According to DFT (r2SCAN), Ga4Au5Cu (No. 12) has a mean atomic volume of 17.7 A^3/atom.

According to r2SCAN+rVV10, LiKCs2Se2 (No. 72) has a mean atomic volume of 33.6 A^3/atom.

At the DFT (r2SCAN) level, KPtP2O8 (No. 147) shows a mean atomic volume of 13.7 A^3/atom.

In experiments on H5As3O10 (P-1), the volume is 10.29 Å³/atom (diffraction). According to r2SCAN+rVV10, H5As3O10 (No. 2) has a mean atomic volume of 9.9 A^3/atom.